Calculated properties

Q: What does PBEsol give for tetragonal SrCa2Zn (space group No. 99) (remark: without LO-TO splitting)?
A: The highest Γ-point phonon frequency is 163 1/cm.

Q: What does CAM-B3LYP+SOC give for monoclinic In2S3 (space group No. 12) ((001)-plane biaxial strain: +3%)?
A: The theoretical band gap is 4.32 eV.
Experimentally, unstrained In2S3 (I41/amd) has a band gap of 2.1 eV.

Task: estimate the HSE06 result for rhombohedral SrCaZrPbO6 (space group No. 146).
Answer: theoretical band gap 3.89 eV

Q: What does PET-OMat-S (machine-learned potential) give for chalcopyrite ZnSnAs2 (space group I-42d)?
A: The cell volume per atom is 26.3 Å3/atom.
In the lab, ZnSnAs2 (I-42d) shows a volume of 25.04 Å³/atom (diffraction).

Task: estimate the PBEsol result for monoclinic ordered Ba1.5Sr0.5SiS4 (space group No. 5) (remark: without LO-TO splitting).
Answer: highest Γ-point phonon frequency 519 1/cm

Q: What does PBEsol give for orthorhombic CaPdAg (space group No. 74) (lattice fixed to that of CaPdCu)?
A: The ρ(300 K) is 6.7 uOhm cm.

Task: estimate the B1WC result for rhombohedral ordered Mg0.4Cd0.6Se0.6Te0.4 (space group No. 160) (-1.2% [0001] uniaxial strain).
Answer: theoretical band gap 1.25 eV

Q: What does r2SCAN give for MoSi2-type Au2Al (+1.6% [110] uniaxial strain)?
A: The average strain perpendicular to the loading direction is -0.538 %.